Calculated properties

According to r²SCAN, SnNb₄C₃ (P6₃/mmc, No. 194) has a degree of elongation of the equilibrium particle shape of 1, an equilibrium morphology flatness of 1.15, a fractional area of the dominant set of symmetry-equivalent faces on the Wulff polyhedron of 48 %, a weighted surface energy of the Wulff shape of 1.83 J/m², a formation energy of a 5 nm nanoparticle of -0.380 eV per atom and a degree of sphericity of the equilibrium crystal habit of 0.93.
At the HSE level, GdO₃N (Aem2, No. 39) shows a calculated band gap of 4.04 eV.
At the r²SCAN+rVV10 level, Cd₂Y₁₃ (P1̄, No. 2) shows a V/N of 31.0 A^3/atom.
According to r²SCAN, MgCs₃F₅ (P4/mmm, No. 123) has a K0 of 34 GPa.
According to r²SCAN, Fe₂Th₂Ge₂N (C2/m, No. 12) has a shear modulus of 63 GPa and an elastic modulus (E) of 163 GPa.
According to r²SCAN, Ir₃NiSb₈ (P2/m, No. 10) has a K0 of 118 GPa.
According to r²SCANh, ZrZn₁₂Si₅O₂₄ (P1, No. 1) has a formation energy of -2.30 eV per atom.
At the r²SCAN level, CaSO₄ (Cmcm, No. 63) shows a V/N of 13.8 A^3/atom. In the lab, CaSO4 (Cmcm) shows a volume of 12.73 Å³/atom (diffraction).
At the r²SCAN, harmonic level, Pd2Cu5Al (P4/mmm) shows a lowest Γ-point optical phonon frequency (r2SCAN, negative if imaginary) of 86 cm⁻¹, a highest Γ-point phonon frequency without LO-TO splitting (r2SCAN) of 309 cm⁻¹, a DFT (r2SCAN) frequency of the lowest-lying period-doubling lattice mode (imaginary taken as negative) of -14 cm⁻¹, a wavenumber of the largest imaginary mode at the r²SCAN level (written as negative, 0 if absent) of -14 cm⁻¹ and a phonon cutoff frequency from r2SCAN of 357 cm⁻¹.
According to r²SCAN+rVV10, PbPo₂ (I4/mcm, No. 140) has a V/N of 35.5 A^3/atom.
According to r²SCAN, Ti₂Si (P6₃/mmc, No. 194) has a V/N of 15.0 A^3/atom.
According to r²SCAN+rVV10, CuMgO2 (C2/m) has a formation energy of -1.87 eV per atom.
According to RPBE, the (100) surface of Ag2CdGeTe2Se2 (C2) (remark: relaxed again to a volume 10% larger than its try's) has a H adsorption energy (RPBE) of 0.92 eV.
At the HSE level, Ni-diopside (NiCaSi₂O₆) shows a calculated band gap of 5.95 eV.
According to r²SCAN+rVV10, a neutral Ag vacancy in Ag2In2TeSe3 (C2) has a change in net magnetic moment per vacancy of 0.00 μB.
At the r²SCAN+rVV10 level, Ag2ZrTe3 (C2/m) shows a V/N of 27.9 A^3/atom.
At the r²SCAN+rVV10 level, Pd3AuBi6Sb2 (R-3) shows a calculated density of 10.99 g/cm³, an energy relative to competing phases of 26 meV atom⁻¹, a cohesive energy per atom of 3.35 eV per atom and a D(EF) of 0.39 per eV per atom.
According to r²SCAN+rVV10, Au₃K₃Sb₂(0001) (R3̄m, No. 166) has a VBM depth below vacuum (semi-local functional) of 3.13 eV and a χ (semilocal DFT) of 2.01 eV.
At the r²SCAN level, GaSe₂ (Fdd2, No. 43) shows a shear modulus of 23 GPa and an elastic modulus (E) of 58 GPa.
At the r²SCAN+U level, Cs₃SrCu₄S₈O₃₂ (P1, No. 1) shows a shear modulus of 18 GPa and an elastic modulus (E) of 47 GPa.
At the r²SCAN level, IrNdSi₃(101) (I4mm, No. 107) shows a surface energy of 1.43 J/m².
According to the study of a defect (r²SCAN, against HSE06's band edges), the Au interstitial (Auᵢ) in AlY₃O₆ (Cmc2₁, No. 36) has a defect formation energy at mid-gap under the most favorable growth conditions of 5.66 eV and a ΔEf of the interstitial (EF at mid-gap, μ of the pure element) of 5.66 eV.
According to HSE, double perovskite MoCaBa₂O₆ has a calculated band gap of 3.48 eV.
According to r²SCAN, MgSc₂N (R3̄m, No. 166) (spin polarization neglected) has a calculated density of 3.01 g/cm³, a cohesive energy per atom of 4.72 eV per atom and a D(EF) of 0.647 per eV per atom.
At the r²SCAN level, Th6Mn23-type Fe₂₃Zr₆(111) (Fm3̄m, No. 225) shows a surface energy of 2.34 J/m².
At the HSE level, rhombohedral NbLiO₃ (R3c, No. 161) shows a calculated band gap of 5.03 eV. When it is measured, the optical gap is 3.8 eV (optical absorption).
At the an optimally tuned hybrid (PBE-based, with a spin-orbit correction) level, Zn₂HgMgS₄ (I4̄2m, No. 121) shows a calculated difference between the minimum direct gap and the fundamental gap with the optimally tuned hybrid functional of 0.00 eV.
At the r²SCAN+rVV10 level, AuKS (Cmcm, No. 63) shows a shear modulus of 11 GPa and an elastic modulus (E) of 27 GPa.
According to the study of adsorption in BEEF-vdW (on RPBE's structures), V(110) (Im3̄m, No. 229) (slab: large) has a BEEF-vdW ensemble spread in ΔE_ads(CO) of 0.20 eV.
According to r²SCAN+U, orthorhombic CoLa₂O₄ (Cmce, No. 64) has a calculated density of 6.83 g/cm³ and an energy relative to competing phases of 13 meV atom⁻¹.
According to r²SCAN+rVV10, PtKSb₂ (R3m, No. 160) has a net magnetic moment μ of 0.00 μ_B/atom.
At the r²SCAN level, NiSc₂Si₃ (Amm2, No. 38) shows a calculated density of 4.17 g/cm³, an energy relative to competing phases of 403 meV atom⁻¹, a cohesive energy per atom of 4.85 eV per atom and a D(EF) of 0.34 per eV per atom.